[optB86b-vdW] AlNbO4 (space group I-4m2): formation energy = -2.9 eV/atom
[LDA] TlGaSSe (space group P63mc), +3.6% biaxial strain in the (0001) plane (remark: without LO-TO splitting): highest zone-center phonon = 268 cm-1
[PBEsol] Ga2AgTi (space group P4/mmm) (remark: without LO-TO splitting): highest zone-center phonon = 252 cm-1
[PBEsol] TiNi2Al3 (space group P-3m1): density of states within about 0.2 eV of the Fermi level = 0.543 states/eV per atom, Drude plasma energy (mean over directions) = 4.319 eV, Drude plasma energy (in the basal plane) = 3.943 eV, Drude plasma energy (along c) = 4.987 eV, resistivity times mean free path, ρλ (mean over directions) = 11.66 10⁻¹⁶ Ω m², resistivity times mean free path, ρλ (in the basal plane) = 13.83 10⁻¹⁶ Ω m²
[r2SCAN] In2GaAl2P5 (space group R3m), at 1 GPa (remark: without LO-TO splitting): highest zone-center phonon = 467 cm-1
[PBEsol] TaWMo2C4 (space group Pmm2): elastic Debye temperature = 655.7 K
[B3PW91] BaSrTe2 (space group P4/mmm), at 1 GPa: calculated smallest direct gap = 2.742 eV
[SG4] SrPbF6 (space group R-3): lowest optical phonon at the zone centre (negative if imaginary) = 39.14 cm⁻¹
[PET-MAD-S 1.6 (machine-learned potential)] SnPb2GeP4 (space group I-4), at the lattice parameters of Cd2SnGeP4 (remark: without LO-TO splitting): highest zone-center phonon = 402 cm-1
[r²SCAN+rVV10] orthorhombic germanium monoselenide, (001) in-plane biaxial strain of -0.5%: volume = 24 Å³/atom [experimental value: unstrained GeSe (Pnma): volume = 22.57 Å³/atom (diffraction)]
[WC] Pd2LaCaAs2 (space group P-3m1) (remark: doubtful: the average over energy may be far from the value at the Fermi level itself, and can even change the other way): density of states within about 0.2 eV of the Fermi level = 0.324 states/eV per atom
[PBEsol] Ga5Al3N7Sb (space group P3m1): calculated band gap = 0.0 eV